When ordered Al₁.₅Ga₀.₅O₃ (Cm) is calculated with PBEsol, the computed Eg is 3.81 eV. Measurements on Al1.5Ga0.5O3 (alloy, R-3c) find a band gap of 7.88 eV (film, XPS energy-loss onset).
When an atomically thin sheet of 4Hb-tantalum diselenide (number of layers: 1) is calculated with PBE+D3(BJ), the heat of formation is -0.66 eV atom⁻¹.
We ran SevenNet-0 (machine-learned potential) on ordered Hf₀.₅Zr₀.₅N (P4/mmm) and found that its isotropic shear modulus μ (Hill approximation) is 98.57 GPa, its VRH-averaged elastic modulus E is 263.6 GPa, its single-crystal elastic constant C11 is 394.5 GPa, its single-crystal elastic constant C12 is 248.2 GPa, its single-crystal elastic constant C13 is 166.7 GPa and its single-crystal elastic constant C33 is 476.2 GPa.
When Mg₆SnPbO₂ (I4/mmm) is calculated with r2SCAN+rVV10, the density of electronic states g(E) within roughly 0.4 eV on either side of the Fermi level is 0.101 states/eV per atom.
When a neutral Se-on-Sb antisite defect in a sheet of BiSbSeTe₂ (cell size N_atoms = 20) is calculated with PBEsol (remark: doubtful), the vacuum work function is 5.03 eV.
When the (100) surface plane of ordered Mg₀.₄Zn₀.₆O (C2/m) (6.8 Å thick) is calculated with MACE-MPA-0+D3(BJ) (machine-learned potential), the surface energy is 1.35 J/m^2.
We ran PET-OMAD-S (machine-learned potential) on Ga₃Al₃As₅N (P31m) and found that its heat of formation is -0.43 eV atom⁻¹.
When the (110) surface plane of chalcopyrite copper gallium telluride (8.5 Å thick) is calculated with PBEsol+D3(BJ), the ionization potential is 4.79 eV.
When the (100) surface plane of ordered CdS₀.₅Se₀.₅ (Pmn2₁) (8.3 Å thick) is calculated with HSE06@PBE, the ionization potential is 6.52 eV.
When SnPbSi₃Ge₅ (Cm) is calculated with PET-OMAD-S (machine-learned potential), the heat of formation is 0.11 eV atom⁻¹.
We ran PBE+U on ZnWO4 (F-43m) and found that its computed max. energy gap near EF is 5.216 eV and its computed energy gap between occupied and unoccupied states is 5.216 eV.
We ran r2SCAN+D4 on an atomically thin sheet of aluminum oxyfluoride (AlOF) (Pmmn) (number of layers: 1) and found that its ionization potential is 8.38 eV.
When a Zn substitutional on Al in IrCuAl₂ (P4/mmm) (25% Zn doping) is calculated with SCAN, the density of electronic states g(E) within roughly 0.4 eV on either side of the Fermi level is 0.249 states/eV per atom.
When a Sn substitutional on Ge in Zr₂Ge₂PCl (P4mm) (1 out of 8) is calculated with PET-OMat-S (machine-learned potential), the ΔE_sub is 0.84 eV.
We ran PBEsol on a (101̄0) thin film of germanium telluride (GeTe) (thickness ≈ 7 Å) and found that its a is 4.089 Å, its length of lattice vector b is 7.189 Å, its ⟨dNN⟩ is 2.782 Å and its out-of-plane distance between the outermost atoms is 6.080 Å.
We ran SCAN on the (110) surface plane of rocksalt aluminum nitride (4.3 Å thick) and found that its surface energy is 3.91 J/m^2.